Simulation summary

When Al$_2$CuInO$_4$ (space group #187) is calculated with r2SCAN (remark: without LO-TO splitting), the top zone-centre optical mode is 813 cm^-1. We ran PBEsol on Y3Al3Ta2O14 (space group C2) and found that its theoretical min. direct gap is 3.586 eV. When InAl4N2As3 (space group I-4m2) is calculated with PET-MAD-S 1.6 (machine-learned potential), the C44 is 57.35 GPa, the Voigt-Reuss-Hill Poisson ratio ν$_{VRH}$ is 0.287, the estimated Vickers hardness (empirical correlation) is 7.094 GPa, the polycrystalline longitudinal elastic wave velocity v$_l$ is 5.952 km s⁻¹, the transverse sound velocity v$_t$ of the polycrystalline aggregate is 3.253 km s⁻¹ and the Debye temperature Θ$_D$ from the average sound velocity is 413.8 K. We ran HSE06 on Cs2H2Te (space group C2/c) and found that its theoretical density is 3.650 g/cm3, its avg. NN distance r$_{NN}$ is 2.535 angstrom, its a-axis lattice constant is 11.11 angstrom, its lattice constant b is 6.309 angstrom, its cell length c is 10.98 angstrom and its angle β between the conventional lattice vectors a and c is 110.7 deg. When SnInCu (space group #166) is calculated with PET-OMat-S (machine-learned potential), the bulk elastic modulus is 56 GPa. We ran BLYP on CaLa2Se3 (space group P-3m1) and found that its electronic density of states near the Fermi level (within about 0.2 eV) is 0.509 states/eV per atom. We ran HSE06 on CuMoTi$_2$ (space group #225) and found that its electronic density of states near the Fermi level (within about 0.2 eV) is 0.577 states/eV per atom and its mean carrier speed at the Fermi energy is 4.673 10⁵ m/s. We ran LDA on Ge2N2O (space group Imm2) (+2% biaxial strain in the (100) plane) and found that its theoretical band gap is 3.01 eV. We ran EAM (force field) on Co4PtNi (space group P-6m2) and found that its C44 is 60.95 GPa, its Voigt-Reuss-Hill Poisson ratio ν$_{VRH}$ is 0.356, its polycrystalline longitudinal elastic wave velocity v$_l$ is 4.749 km s⁻¹, its transverse sound velocity v$_t$ of the polycrystalline aggregate is 2.245 km s⁻¹ and its Debye temperature Θ$_D$ from the average sound velocity is 331.3 K. We ran r2SCAN on cubic caesium lead bromide and found that its a-axis lattice constant is 5.944 angstrom, its theoretical density is 4.584 g/cm3 and its avg. NN distance r$_{NN}$ is 3.218 angstrom. In the lab, it shows a = 5.874 Å (cubic perovskite). In the lab, CsPbBr3 (orthorhombic, Pnma) shows a density of 4.87 g/cm³ (300 K). We ran r2SCAN on MoTa$_7$ (space group #166) (+3.6% [1$\bar{1}$00] uniaxial strain) and found that its a-axis lattice constant is 4.746 angstrom, its cell length c is 22.64 angstrom, its theoretical density is 15.78 g/cm3, its avg. NN distance r$_{NN}$ is 2.795 angstrom, its shortest Mo–neighbor distance in the first coordination shell is 2.765 angstrom and its maximum first-shell bond length around molybdenum is 2.933 angstrom. We ran r²SCAN+rVV10 on Al$_5$GaInP$_7$ (space group #160) (under biaxial strain of -1% in the (0001) plane) and found that its conduction-band effective mass is 0.33 m_0. We ran r2SCAN on lanthanum orthotantalate (space group #88) (at 15 GPa) and found that its a-axis lattice constant is 5.271 angstrom, its cell length c is 10.97 angstrom, its theoretical density is 8.370 g/cm3, its avg. NN distance r$_{NN}$ is 1.960 angstrom, its shortest La–neighbor distance in the first coordination shell is 2.412 angstrom and its maximum first-shell bond length around lanthanum is 2.418 angstrom. We ran PET-OMat-S (machine-learned potential) on manganese fluorotitanate (space group #225) and found that its mean atomic volume is 16.2 Å³ per atom. We ran LDA on Ba1 Ca1 Hf2 O6 (space group Fm-3m, cubic) (remark: doubtful) and found that its hole effective mass m$_h$* harmonically averaged over directions is 1.199 m_0. When ZrPbSi$_2$O$_7$ (space group #5) is calculated with r2SCAN, the formation energy from the elements is -2.94 eV/atom. We ran r2SCAN on SiSn (space group #216) (under biaxial strain of +1.5% in the (111) plane) and found that its hole effective mass m$_h$* harmonically averaged over directions is 0.098 m_0, its strain energy is 5.529 meV per atom and its avg. in-plane stress (+ = tension) is 2.124 GPa. We ran HSE06+D3(BJ) on CH$_3$Cl (space group #14) (at 4 GPa) (remark: without LO-TO splitting) and found that its top zone-centre optical mode is 3243 cm^-1. We ran SevenNet-0 (machine-learned potential) on TbCu4Au (space group F-43m) and found that its mean atomic volume is 15.1 Å³ per atom. When Pb$_2$GeCl$_6$ (space group #166) is calculated with LDA, the hole effective mass m$_h$* harmonically averaged over directions is 1.793 m_0. We ran r2SCAN on CuCN (space group P6mm) (+1.2% biaxial strain in the (11-20) plane) and found that its lattice strain perpendicular to the (11$\bar{2}$0) planes is -0.427 %. We ran PBEsol on Mn$_2$MgSSe$_2$ (space group #44) (lattice fixed to that of MgZn$_2$SSe$_2$) and found that its electronic density of states near the Fermi level (within about 0.2 eV) is 0.222 states/eV per atom, its spin polarization ratio near the Fermi energy is -6.56 %, its isotropic shear modulus μ (Hill approximation) is 9.93 GPa, its E$_{VRH}$ is 28.29 GPa, its max. atomic spin moment m$_s$ is 4.249 μB and its Voigt-Reuss-Hill Poisson ratio ν$_{VRH}$ is 0.425. When CdAu$_2$SiSeTe$_3$ (space group #1) is calculated with PET-MAD-S 1.6 (machine-learned potential), the isotropic shear modulus μ (Hill approximation) is 6.45 GPa, the E$_{VRH}$ is 17.34 GPa, the Voigt-Reuss-Hill Poisson ratio ν$_{VRH}$ is 0.343, the polycrystalline longitudinal elastic wave velocity v$_l$ is 2.001 km s⁻¹, the transverse sound velocity v$_t$ of the polycrystalline aggregate is 0.978 km s⁻¹ and the Debye temperature Θ$_D$ from the average sound velocity is 104.5 K. We ran PBEsol on NiLaO$_3$ (space group #74) and found that its mean atomic volume is 10.9 Å³ per atom. In the lab, NiLaO3 (R-3c) shows a volume of 11.25 Å³/atom (diffraction).